With hybrid DFT (HSE06), we obtain for CsPbYCl6 (P312) a calculated smallest valence-to-conduction band separation at the same k-point of 5.64 eV, a calculated energy gap including spin-orbit interaction of 4.62 eV and a calculated minimum direct band gap with spin-orbit coupling of 4.62 eV.
With DFT (r2SCAN), we obtain for Ba5SrAg3 (C2/m) an average volume per atom of 46.5 Å³/atom.
Calculations on Na2Ti6O13 (C2/m) with r²SCAN shifted to the HSE06 gap yield a long-wavelength refractive index of 2.10, an optical dielectric constant of 4.43, a n at 589 nm of 2.17, a double refraction at long wavelengths of 0.111, an optical anisotropy Δn (589 nm) of 0.121 and an Abbe coefficient of 23.
With hybrid DFT (HSE06), we obtain for Na3RuBr7 (Cm) a calculated smallest valence-to-conduction band separation at the same k-point of 1.64 eV.
Calculations on BeO (P42/mnm) with DFT (r2SCAN) yield an elastic stiffness constant C11 of 351 GPa, an elastic stiffness constant C12 of 139 GPa, an elastic stiffness constant C13 of 115 GPa, an elastic stiffness constant C33 of 488 GPa, an elastic stiffness constant C44 of 140 GPa and an elastic stiffness constant C66 of 154 GPa.
Calculations on Hf3RuZn2 (P4/mmm) with DFT (r2SCAN) yield an average volume of hafnium atoms by Bader partitioning of 15.1 Å3, an average volume of ruthenium atoms by Bader partitioning of 22.0 Å3 and an average volume of zinc atoms by Bader partitioning of 18.5 Å3.
Calculations on CaMgPtIn (Cmc21) with DFT (r2SCAN) yield an elastic stiffness constant C44 of 30.1 GPa, an elastic stiffness constant C55 of 53.7 GPa and an elastic stiffness constant C66 of 33.9 GPa.
Calculations on Ni2RhGa (P4/mmm) with DFT (r2SCAN) yield an electric field gradient Vzz at Ni of 1.98 ×10²¹ V/m², a Ni-site field-gradient asymmetry parameter of 0.29, a magnitude of CQ(Ni) of 7.75 MHz, a max. NQR freq. (Ni) of 3.93 MHz, an electric field gradient Vzz at Rh of -6.15 ×10²¹ V/m² and a Rh-site field-gradient asymmetry parameter of 0.00.
With hybrid DFT (HSE06), we obtain for Ba2Au6Ge (P-3m1) a calculated VBM–CBM gap of 0.00 eV.
With r²SCAN+rVV10, we obtain for Ba3Ge2Sb2 (Immm) a Re εr at 633 nm wavelength of 4.7 and an imaginary dielectric function ε2(633 nm) of 7.3.
With r²SCAN+rVV10, we obtain for Ba2AuSe (Cmcm) an ε2^inter(3 eV) of 5.1 and an ε2^inter(5 eV) of 5.0.
Calculations on Cu3TiTe2Se2 (Cmm2) with DFT (r2SCAN) yield a free-carrier plasma frequency of 2.09 eV, a r.m.s. Fermi speed of 2.38 ×10⁵ m/s, a ρλ of 29.2 ×10⁻¹⁶ Ω m², an ωp,min of 1.28 eV, an ωp,max of 3.04 eV and a resistivity × MFP along the best axis of 14.9 ×10⁻¹⁶ Ω m².
Calculations on BiTaTe2 (P1) with r²SCAN+rVV10 yield a dNN(Ta–Te) of 2.75 angstrom, a dNN(Bi–Te) of 2.97 angstrom and a Bi–Bi nearest-neighbor distance of 3.03 angstrom.
Calculations on Hf3Pd12Cu (P4/mmm) with DFT (r2SCAN) yield an average volume per atom of 15.4 Å³/atom.
With DFT (r2SCAN), we obtain for Hf5N4 (I4/m) a Hf 5d projected DOS at the Fermi level (states/eV per Hf atom) of 0.63 and a N 2p projected DOS at the Fermi level (states/eV per N atom) of 0.12.
With DFT (r2SCAN), we obtain for Ta2PdGa3 (P63/mmc) a Re εr at 633 nm wavelength of 6.2 and an imaginary dielectric function ε2(633 nm) of 19.
With r²SCAN+rVV10 shifted to the HSE06 gap, we obtain for C8H8K2O8Zn (C2/c) a RI at 589 nm (along a) of 1.57, a RI (λ = 589 nm, ⊥ ab plane) of 1.59 and a b-axis refractive index at 589 nm of 1.60.
With r²SCAN+rVV10, we obtain for Rb3NaAu2Bi2 (Pm) an average volume per atom of 35.2 Å³/atom.
Calculations on cotunnite-type SnCl2 (Pnma) with r²SCAN+rVV10 yield a shear modulus G of 9.8 GPa, a Young's modulus E of 25.5 GPa, a Poisson's ratio of 0.30, a D_calc of 4.01 g/cm^3, a hydrostatic bulk modulus of 18.9 GPa and a universal anisotropic index of 2.3. Experiment gives it a density of 3.95 g/cm³ (orthorhombic, 298 K) and a bulk modulus of 31 GPa (powder, high-pressure XRD equation of state).
Calculations on ScFeBC (P4/nmm) with DFT (r2SCAN) yield a formation energy from the elements of -0.46 eV/atom.
With r²SCAN+U, we obtain for Nb2VO6 (P42/mnm) a mean V spin magnetic moment including the spin polarization it induces of 3 μB.
Calculations on Ba4Os6O18Cl (I23) with DFT (r2SCAN) yield a number of electrons in occupied 5p states per Ba atom of 5.9, a centroid of the occupied Ba 5p PDOS (EF = 0) of -12.07 eV, a number of electrons in occupied 5d states per Os atom of 5.4, a centroid of the occupied Os 5d PDOS (EF = 0) of -4.93 eV, a number of electrons in occupied 2p states per O atom of 4.9 and a centroid of the occupied O 2p PDOS (EF = 0) of -4.71 eV.
With DFT (r2SCAN), we obtain for Sr2CaRuO6 (P21/c) a Ru atomic magnetic moment μ(Ru) of 1.09 μB.
Calculations on ScPdAuZn (F-43m) with DFT (r2SCAN) yield a ratio of absorption cross-section to particle volume for a small sphere suspended in water at wavelengths of 400 to 700 nm of 31 μm²/μm³ and a ratio of absorption cross-section to particle volume for a small sphere suspended in water at wavelengths of 700 to 1350 nm of 2.2 μm²/μm³.
Calculations on K3Pd2O4 (Cmcm) with DFT (r2SCAN) yield a charge-current spin polarization Pj of -100 %.
Calculations on Sc3CoAl5 (Amm2) with DFT (r2SCAN) yield a ratio of absorption cross-section to particle volume for a small sphere suspended in water at wavelengths of 400 to 700 nm of 14 μm²/μm³ and a ratio of absorption cross-section to particle volume for a small sphere suspended in water at wavelengths of 700 to 1350 nm of 4.9 μm²/μm³.
With r²SCAN+U, we obtain for V3MoO6 (R3) an elastic stiffness constant C15 of 5.4 GPa.
Calculations on CaLaPdPt (F-43m) with DFT (r2SCAN) yield a Ca 3d projected DOS at the Fermi level (states/eV per Ca atom) of 0.25, a La 5d projected DOS at the Fermi level (states/eV per La atom) of 0.91, a La 4f projected DOS at the Fermi level (states/eV per La atom) of 0.060, a Pd 4d projected DOS at the Fermi level (states/eV per Pd atom) of 0.13 and a Pt 5d projected DOS at the Fermi level (states/eV per Pt atom) of 0.18.
With DFT (r2SCAN), we obtain for AmP2O7 (Pca21) a magnetization M of 0.50 μB per atom.
Calculations on La2PdPt4Sn3 (P-4m2) with DFT (r2SCAN) yield a number of electrons in occupied 5d states per Pt atom of 9.0, a centroid of the occupied Pt 5d PDOS (EF = 0) of -3.43 eV, a number of electrons in occupied 5s states per Sn atom of 1.4, a centroid of the occupied Sn 5s PDOS (EF = 0) of -8.05 eV, a number of electrons in occupied 5p states per Sn atom of 2.7 and a centroid of the occupied Sn 5p PDOS (EF = 0) of -3.49 eV.
With DFT (r2SCAN), we obtain for Er3CrS6 (Pnnm) a formation energy from the elements of -2.06 eV/atom.
With DFT (r2SCAN), we obtain for MgZr2Ni9 (P4/mmm) an average QTAIM charge of Mg of 1.59 e, an average QTAIM charge of Zr of 1.56 e and an average QTAIM charge of Ni of -0.52 e.